Calculations on NiFe (space group P42/mmc) (optimization started from an orthorhombic Pmmm cell) with HSE06 (remark: doubtful: it includes the strain energy of another functional's geometry) yield a structural energy difference relative to the P42/mmc form of -1.77 meV per atom.
With HSE06, we obtain for PrScOS2 (space group P4/nmm) a largest atomic spin magnetic moment of 1.860 Bohr magnetons.
With LDA, we obtain for MgSnBi2 (space group P4/mmm) (on the lattice of CdSnBi2) (remark: doubtful) a density of states within about 0.2 eV of the Fermi energy of 0.541 states/eV per atom and a mean Fermi speed of 7.367 10⁵ m/s.
With HSE06, we obtain for Al5Sb3Se3 (space group Pmm2) (+1.6% uniaxial strain along [010]) an effective mass of electrons of 0.23 mₑ.
With MACE-MPA-0 (machine-learned potential), we obtain for ThRhSb (space group F-43m) a volume per atom of 24.9 Å³ per atom.
With PBEsol, we obtain for PbGe3Te4 (space group Pm) (remark: doubtful: the cells may differ in a second way, such as a distortion that only some of them made, so their differences needn't come from the stated change) a strong-absorption edge at α = 10 × 10⁴ cm⁻¹ of 0.874 eV, a reflectance at 589 nm of 67.56 %, an index of refraction n for 589 nm light of 4.448, an extinction coefficient κ (λ = 589 nm) of 5.017, an index of refraction n for 193 nm light of 1.017 and an extinction coefficient κ (λ = 193 nm) of 1.914.
Calculations on Ir2CoPdSi2 (space group P3m1) with r2SCAN yield a density of states within about 0.4 eV of the Fermi energy of 0.492 states/eV per atom, an electron spin polarization in an energy window around EF of -23.10 % and a largest atomic spin magnetic moment of 1.637 Bohr magnetons.
Calculations on Cd6S2Se3Te (space group Cm) with SCAN+rVV10 yield an effective mass of electrons of 0.10 mₑ.
Calculations on LiAgCrO4 (space group I-4) (uniaxial strain ∥ [001]: +2.4%) with evGW@r²SCAN yield a strong-absorption edge at α = 10 × 10⁴ cm⁻¹ of 5.687 eV, a reflectance at 589 nm of 9.546 %, an index of refraction n for 589 nm light of 1.894, an extinction coefficient κ (λ = 589 nm) of 0.000, an index of refraction n for 193 nm light of 1.874 and an extinction coefficient κ (λ = 193 nm) of 1.492.
Calculations on In3Se2S (space group P3m1) with r²SCAN+D3(BJ) yield a volume per atom of 28.5 Å³ per atom.
With MACE-MPA-0 (machine-learned potential), we obtain for Ru10CuPd (space group P-6m2) a bulk elastic modulus of 290 GPa.
With PET-OMat-S (machine-learned potential), we obtain for Ru2Co3PtAl6 (space group P4/mmm) a bulk elastic modulus of 178 GPa.
With rVV10, we obtain for CoOBr (space group Pmmn) a bulk elastic modulus of 57 GPa.
Calculations on InAl5SbAs5 (space group Pmm2) with PBEsol (remark: doubtful) yield an ε∞ (isotropic average) of 11.09 and a directionally averaged long-wavelength refractive index of 3.329.
Calculations on ordered In0.625Ga0.375As (space group Pmm2) (Pmm2-ordered, unlike-pair fraction 38%) with SevenNet-l3i5 (machine-learned potential) yield a formation energy from the elements of -0.27 eV/atom.
With r2SCAN, we obtain for ZrTaRu2 (space group P4/mmm) a volume per atom of 16.5 Å³ per atom.
With rVV10, we obtain for C6H8Cl2N2Ni (space group P2/c) (1.5 GPa) a wavenumber of the lowest-lying optical phonon at the Brillouin zone centre (negative if imaginary) of 28.33 cm-1.
Calculations on CdCu (space group P4/mmm) with SevenNet-l3i5 (machine-learned potential) yield a formation energy from the elements of 0.07 eV/atom.
Calculations on Mn3Sn2 (space group Pnma) with r2SCAN yield a density of states within about 0.4 eV of the Fermi energy of 0.595 states/eV per atom, an electron spin polarization in an energy window around EF of -44.47 % and a largest atomic spin magnetic moment of 3.809 Bohr magnetons. In the lab, it shows an ordered moment of 2.3 μB (powder, for Mn, neutron diffraction at low temperature).
With LDA, we obtain for CaScSb2 (space group I4/mmm) (under biaxial strain of +1.2% in the (001) plane) a volume per atom of 26.7 Å³ per atom.
Calculations on Sr3RuFe2O9 (space group P-3m1) (under biaxial strain of +0.5% in the (11-20) plane) with PBEsol yield a volume per atom of 11.4 Å³ per atom.
With PBEsol, we obtain for LaBiS (space group P4/nmm) (under biaxial strain of -0.8% in the (001) plane) a volume per atom of 26.7 Å³ per atom.
Calculations on CuCN (space group P6mm) with HSE06 yield a volume per atom of 18.5 Å³ per atom.
With vdW-DF-C09, we obtain for In3Ga4SbAs6 (space group R3m) a calculated bandgap of 0.00 eV.
Calculations on HfTa2Ir3Zn6 (space group Cmm2) with LDA yield a calculated bandgap of 0.00 eV.
Calculations on SnBr2I2 (space group C2/c) with r²SCAN0 yield a calculated lowest direct bandgap of 4.031 eV.
Calculations on SrCaMgPAs (space group Cmc21) (under biaxial strain of +2.4% in the (100) plane) with PBEsol+D3(BJ) (remark: doubtful) yield an effective mass of electrons of 0.35 mₑ.
With PBEsol, we obtain for Ru2Cu7Al3 (space group I-4m2) (under biaxial strain of +3% in the (001) plane) a density of states within about 0.4 eV of the Fermi energy of 0.447 states/eV per atom, a largest atomic spin magnetic moment of 0.000 Bohr magnetons, an energy relative to the unstrained structure of 3.284 meV per atom and a mean in-plane stress (negative in compression) of 1.315 GPa.
With rSCAN, we obtain for AgBi (space group Cmcm) a density of states within about 0.2 eV of the Fermi energy of 0.437 states/eV per atom and a mean Fermi speed of 9.765 10⁵ m/s.
Calculations on CdHg2S2Se (space group C2) with AK13 yield an effective mass of electrons of 0.42 mₑ.
Calculations on triclinic NbS3 with rev-vdW-DF2 yield a calculated bandgap of 0.18 eV. When NbS3 (P-1) is measured, the band gap is 1.0 eV (photoconduction edge).
With r²SCAN+D4, we obtain for C8O4S2 (space group Pnnm) a hole effective mass (harmonic mean over directions) of 1.394 mₑ.